{"formula": "cubic NbAl₁₂", "sg": "Im-3, #204", "case": "V_Al⁰ defect, 26-atom simulation cell", "xc": "DFT (PBE)", "mean density of states in a window of roughly ±0.4 eV centred on E_F [states/eV per atom]": 0.494}
{"formula": "cubic nickel", "sg": "Fm-3m, #225", "measured": "ordered moment = 0.6 μB (for Ni, reduced to saturation at 0 K)", "xc": "DFT (PBEsol)", "mean density of states in a window of roughly ±0.4 eV centred on E_F [states/eV per atom]": 1.490, "degree of spin polarisation around E_F [%]": -67.42, "largest local spin magnetic moment μ_spin [μ_B]": 0.688}
{"formula": "trigonal SnSi₂Ge₃", "sg": "P3m1, #156", "case": "P_Ge defect (next to 3 Si and 1 Sn), doped with 8.33% phosphorus", "xc": "DFT-LDA", "remark": "doubtful: the average over energy may be far from the value at the Fermi level itself, and can even change the other way", "mean density of states in a window of roughly ±0.4 eV centred on E_F [states/eV per atom]": 0.154}
{"formula": "Zr3WMo2N6", "sg": "P1", "xc": "DFT (PBEsol)", "mean density of states in a window of roughly ±0.4 eV centred on E_F [states/eV per atom]": 0.264}
{"formula": "trigonal NbMoN₂", "sg": "P3m1, #156", "case": "V_N⁰ defect (site 1 of 4), 32-atom simulation cell", "xc": "DFT (PBE)", "mean density of states in a window of roughly ±0.4 eV centred on E_F [states/eV per atom]": 0.365}
{"formula": "cubic CaScPt₄", "sg": "F-43m, #216", "case": "Na_Ca defect, substituted fraction x = 1/4", "xc": "DFT (PBEsol)", "mean density of states in a window of roughly ±0.4 eV centred on E_F [states/eV per atom]": 0.657}
{"formula": "Ti4In2CN", "sg": "P-3m1", "case": "neutral Ti vacancy (next to 3 C), 32-atom cell", "xc": "DFT (PBEsol)", "mean density of states in a window of roughly ±0.4 eV centred on E_F [states/eV per atom]": 0.540}
{"formula": "rhombohedral TaVC₂", "sg": "R-3m, #166", "case": "Pb_Ta defect, substituted fraction x = 1/7", "xc": "DFT-LDA", "mean density of states in a window of roughly ±0.4 eV centred on E_F [states/eV per atom]": 0.409}
{"formula": "fluorite-type PtAl2", "sg": "Fm-3m", "case": "Pb substituting for Al, 1 in 16", "xc": "SCAN", "mean density of states in a window of roughly ±0.4 eV centred on E_F [states/eV per atom]": 0.371}
{"formula": "Li3Ag", "sg": "Pm-3m", "xc": "DFT (PBEsol)", "mean density of states in a window of roughly ±0.4 eV centred on E_F [states/eV per atom]": 0.372, "Drude plasma energy ħω_p averaged over directions [eV]": 6.214, "direction-averaged ρλ [10⁻¹⁶ Ω m²]": 10.92}
{"formula": "LuAu2In", "sg": "Fm-3m", "case": "Al substituting for In, 12.5% Al", "xc": "DFT (PBE)", "mean density of states in a window of roughly ±0.4 eV centred on E_F [states/eV per atom]": 0.371}
{"formula": "V₅B₂Si T2 phase", "case": "C_B defect, doped with 12.5% carbon", "xc": "DFT-LDA", "mean density of states in a window of roughly ±0.4 eV centred on E_F [states/eV per atom]": 0.432}
{"formula": "orthorhombic PtCu₂", "sg": "Immm, #71", "xc": "DFT (r2SCAN)", "mean density of states in a window of roughly ±0.4 eV centred on E_F [states/eV per atom]": 0.421}
{"formula": "trigonal Pt₃SeS₅", "sg": "P3m1, #156", "xc": "optB88-vdW", "mean density of states in a window of roughly ±0.4 eV centred on E_F [states/eV per atom]": 0.146}
{"formula": "hcp magnesium", "case": "Ag_Mg defect, substituted fraction x = 1/36", "xc": "SCAN", "mean density of states in a window of roughly ±0.4 eV centred on E_F [states/eV per atom]": 0.355}
{"formula": "tetragonal ZrTi₂Ga₄", "sg": "I4/mmm, #139", "case": "Ta_Zr defect, substituted fraction x = 1/4", "xc": "DFT (PBEsol)", "mean density of states in a window of roughly ±0.4 eV centred on E_F [states/eV per atom]": 0.629}
{"formula": "trigonal MoSi₃C₄", "sg": "P3m1, #156", "case": "V_Si⁰ defect (site 3 of 3), 32-atom simulation cell", "xc": "DFT (r2SCAN)", "mean density of states in a window of roughly ±0.4 eV centred on E_F [states/eV per atom]": 0.256}
{"formula": "Ba2Sr2BiSb", "sg": "Imm2", "xc": "DFT-LDA", "mean density of states in a window of roughly ±0.4 eV centred on E_F [states/eV per atom]": 0.527, "excess enthalpy over a mechanical mixture of I4mm Ba₄BiSb and I4mm Sr₄BiSb [meV atom⁻¹]": 17.85, "highest phonon frequency at q = 0 for the cell used in the calculation [1/cm]": 115.2}
{"formula": "tetragonal Mg₂CdPI₂Cl", "sg": "P4/mmm, #123", "case": "P_I⁰ defect, 28-atom simulation cell", "xc": "DFT (r2SCAN)", "mean density of states in a window of roughly ±0.4 eV centred on E_F [states/eV per atom]": 0.253}
{"formula": "monoclinic Si₂CGe", "sg": "Cm, #8", "case": "Si_C⁰ defect (site 3 of 3), 24-atom simulation cell", "xc": "DFT (PBEsol)", "mean density of states in a window of roughly ±0.4 eV centred on E_F [states/eV per atom]": 0.135}
{"formula": "trigonal ordered K₀.₂₅Na₀.₇₅Au₂", "sg": "P3m1, #156", "xc": "PBE+D3", "mean density of states in a window of roughly ±0.4 eV centred on E_F [states/eV per atom]": 0.238}
{"formula": "tetragonal Pb₂TiTaO₆", "sg": "P4/mmm, #123", "xc": "DFT (r2SCAN)", "mean density of states in a window of roughly ±0.4 eV centred on E_F [states/eV per atom]": 0.283}
{"formula": "trigonal TaMoSSe₃", "sg": "P3m1, #156", "case": "V_Se⁰ defect (site 1 of 3), 24-atom simulation cell", "xc": "PBE+D3(BJ)", "mean density of states in a window of roughly ±0.4 eV centred on E_F [states/eV per atom]": 0.459}
{"formula": "TiNbRu4Al2", "sg": "R-3m", "case": "neutral Nb-on-Ti antisite, 32-atom cell", "xc": "DFT (PBEsol)", "remark": "doubtful", "mean density of states in a window of roughly ±0.4 eV centred on E_F [states/eV per atom]": 0.373}